Benchmark for rock-salt SrTe (Fm-3m)

Bulk modulus
- lab: 40 GPa (powder, high-pressure X-ray diffraction)
- lab: 39.5 GPa (powder)
- calculated, the RPA on the bulk modulus (on r2SCAN's orbitals): 37 GPa
- calculated, AM05: 33.6 GPa
- calculated, rVV10: 34.5 GPa
- calculated, DFT-PBE: 32.4 GPa
- calculated, DFT-r2SCAN: 35 GPa
- calculated, revTPSS: 33.4 GPa
- calculated, r2SCAN+D3: 36.6 GPa
- calculated, DFT-HSE06: 34.2 GPa
- calculated, PBE0: 34.4 GPa
- calculated, DFT (LDA): 39.2 GPa
- calculated, PBEsol, Reuss's bound at 300 K, on the crystal relaxed again in that: 34 GPa
- calculated, r2SCAN+rVV10: 37 GPa
- calculated, vdW-DF3-opt2: 35.8 GPa
- calculated, DFT-PBEsol: 35.74 GPa

Cohesive energy
- lab: 165 kcal/mol, or 3.58 eV per atom
- lab: 660 kJ/mol, or 3.42 eV per atom (heats of formation)
- calculated, DFT-r2SCAN: 4.07 eV/atom
- calculated, r2SCAN+rVV10: 4.26 eV/atom
- calculated, AFQMC on cohesion (with the RPA's size correction): 4.04 eV/atom
- calculated, DFT-PBE: 3.76 eV/atom
- calculated, the RPA on formation and cohesion (on r2SCAN's orbitals): 3.9 eV/atom
- calculated, diffusion Monte Carlo on cohesion (with LDA's fixed nodes): 4.083 eV/atom

Lattice constant a
- lab: 6.66 Å (NaCl type, 298 K)
- lab: 6.65 Å (rock salt)
- lab: 6.659 Å (rock-salt (B1))
- calculated, r2SCANh: 6.706 Å
- calculated, DFT (LDA): 6.528 Å
- calculated, DFT-r2SCAN: 6.707 Å
- calculated, LAK: 6.783 Å
- calculated, vdW-DF-cx: 6.628 Å
- calculated, DFT-PBE: 6.723 Å
- calculated, DFT-HSE06: 6.696 Å
- calculated, DFT-PBEsol: 6.614 Å
- calculated, PBE0: 6.698 Å
- calculated, HSEsol: 6.624 Å
- calculated, BLYP: 6.834 Å
- calculated, revPBE+D3: 6.6 Å
- calculated, optB86b-vdW: 6.65 Å
- calculated, BEEF-vdW: 6.773 Å

Density
- lab: 4.83 g/cm³ (rock-salt)
- calculated, DFT-PBEsol: 4.941 g/cm³
- calculated, r2SCANh: 4.74 g/cm³
- calculated, DFT-HSE06: 4.76 g/cm³
- calculated, DFT-r2SCAN: 4.74 g/cm³
- calculated, r2SCAN+rVV10: 4.83 g/cm³
- calculated, DFT-PBE: 4.704 g/cm³

Melting point
- lab: 1490 °C, or 1763 K (rock-salt)
- calculated, DFT-PBEsol: 2147 K

Direct gap
- lab: 3.6 eV (smallest direct gap, optical spectroscopy)
- calculated, MS2: 2.80 eV
- calculated, GW (G0W0 from PBEsol): 3.51 eV
- calculated, mBJ: 3.00 eV
- calculated, DFT-r2SCAN: 2.90 eV
- calculated, DFT-HSE06: 3.27 eV
- calculated, vdW-DF-cx: 2.41 eV
- calculated, DFT (LDA): 2.25 eV
- calculated, HSE06, on the r2SCAN+rVV10 structure: 3.26 eV
- calculated, HSE06, corrected for spin-orbit coupling: 3.03 eV
- calculated, GW (G0W0 from LDA): 3.58 eV
- calculated, vdW-DF3-opt2: 2.38 eV
- calculated, GW (G0W0 from r2SCAN): 3.95 eV
- calculated, PBE0: 3.96 eV
- calculated, DFT-PBEsol: 2.32 eV